Simulation summary

Within PBEsol, orthorhombic ordered AlP0.5As0.25Sb0.25 in Pmm2 (-2% axial strain in the [010] direction) is found to have a maximum first-shell bond length around aluminum of 2.605 angstrom and a mean transverse normal strain of 0.522 %.
monoclinic YLuTa2O8 in P2 (biaxial ε∥ = -1.2%, (010) plane) was studied in r²SCAN, where its average volume per atom equals 12.0 A^3/atom.
In experiments on HoB2 (P6/mmm), the net moment is 3 μB/atom (in a field of 5 T, at 2 K, by magnetisation, on a single crystal). Within PBE+U, AlB2-type holmium diboride is found to have a net magnetic moment μ of 1.36 μB per atom.
Within PBE+U, orthorhombic GdWC2 in Pnma is found to have a net magnetic moment μ of 0.00 μB per atom.